Computed values

Q: What does DFT (r2SCAN) give for Ca3Co2Ni7 (R-3m)?
A: The mean atomic volume is 14.4 A^3/atom.

Task: estimate the DFT (r2SCAN) result for Sc5N3S3 (Cm).
Answer: mean atomic volume 15.6 A^3/atom

Q: What does DFT (r2SCAN) give for K2TaBr6 (I4/mmm)?
A: The mean atomic volume is 32.6 A^3/atom.

Task: estimate the r2SCAN+U result for manganese(III) chloride (R-3).
Answer: mean atomic volume 22.2 A^3/atom

Task: estimate the DFT (PBE) result for UTc2Sn (P63/mmc).
Answer: mean atomic volume 20.2 A^3/atom

Task: estimate the DFT (PBE) result for Cr4Pt3Ge (P4/mmm).
Answer: mean atomic volume 14.3 A^3/atom

Task: estimate the DFT (r2SCAN) result for ordered RbIn0.5Al0.5H2 (Pmma).
Answer: mean atomic volume 22.6 A^3/atom

Task: estimate the DFT (r2SCAN) result for BiCrS3 (Pnma).
Answer: mean atomic volume 21.1 A^3/atom

Q: What does r2SCAN+U+rVV10 give for Cs2NaMoCl6 (R3)?
A: The mean atomic volume is 28.8 A^3/atom.

Q: What does r2SCAN+rVV10 give for Na2Y2Sb2O (I4/mmm)?
A: The mean atomic volume is 22.6 A^3/atom.

Q: What does DFT (PBE) give for Cs6RbSbTe (P-6)?
A: The mean atomic volume is 67.0 A^3/atom.

Task: estimate the DFT (r2SCAN) result for Cs2AgCuO2 (C2/m).
Answer: mean atomic volume 28.0 A^3/atom

Task: estimate the DFT (r2SCAN) result for LiPdP (P-3m1).
Answer: mean atomic volume 13.8 A^3/atom

Task: estimate the r2SCAN+rVV10 result for Mn2PtTe3I2 (P-3m1).
Answer: mean atomic volume 28.2 A^3/atom

Task: estimate the DFT (r2SCAN) result for PrB2O4Cl (P-1).
Answer: mean atomic volume 13.2 A^3/atom
Measurements on it find a volume of 13.12 Å³/atom (diffraction).

Task: estimate the DFT (r2SCAN) result for EuBeCl4 (I41/amd).
Answer: mean atomic volume 25.4 A^3/atom

Task: estimate the DFT (r2SCAN) result for La2CuGaO6 (I4/m).
Answer: mean atomic volume 11.7 A^3/atom

Task: estimate the DFT (r2SCAN) result for Gd2MnFe3 (R-3m).
Answer: mean atomic volume 17.4 A^3/atom

Q: What does r2SCAN+U give for orthorhombic rubidium ferrite?
A: The mean atomic volume is 16.8 A^3/atom.
Experimentally, it has a volume of 16.86 Å³/atom (298 K, diffraction).

Q: What does DFT (PBE) give for CrVO3 (R-3)?
A: The mean atomic volume is 9.9 A^3/atom.

Q: What does DFT (r2SCAN) give for LiIrH8 (I-4)?
A: The mean atomic volume is 8.9 A^3/atom.

Q: What does r2SCAN+rVV10 give for cubic perovskite thallium manganese chloride (Pm-3m)?
A: The mean atomic volume is 24.5 A^3/atom.

Q: What does r2SCAN+rVV10 give for KSbSe2S (P21)?
A: The mean atomic volume is 32.0 A^3/atom.

Q: What does DFT (r2SCAN) give for NiPtSi (P4/nmm)?
A: The mean atomic volume is 12.6 A^3/atom.

Q: What does DFT (r2SCAN) give for TbPt4Cd3 (I4/mmm)?
A: The mean atomic volume is 17.9 A^3/atom.

Q: What does r2SCAN+U give for Ni6MnO7 (C2/m)?
A: The mean atomic volume is 9.4 A^3/atom.

Task: estimate the HSEsol result for ordered LuOI0.5Br0.5 (P21/m).
Answer: mean atomic volume 24.9 A^3/atom

Q: What does DFT (PBE) give for La4O5Se (C2/m)?
A: The mean atomic volume is 19.1 A^3/atom.

Q: What does DFT (PBE) give for TiFeSi (Ima2)?
A: The mean atomic volume is 12.9 A^3/atom.
Experiment gives it a volume of 13.23 Å³/atom (diffraction).

Q: What does r2SCAN+rVV10 give for NaInCl2F2 (P2/c)?
A: The mean atomic volume is 18.8 A^3/atom.

Q: What does r2SCAN+U give for cobalt oxyfluoride (Pnma) (no spin)?
A: The mean atomic volume is 9.4 A^3/atom.

Q: What does r2SCAN+rVV10 give for cristobalite-type phosphorus oxynitride (I212121)?
A: The mean atomic volume is 12.1 A^3/atom.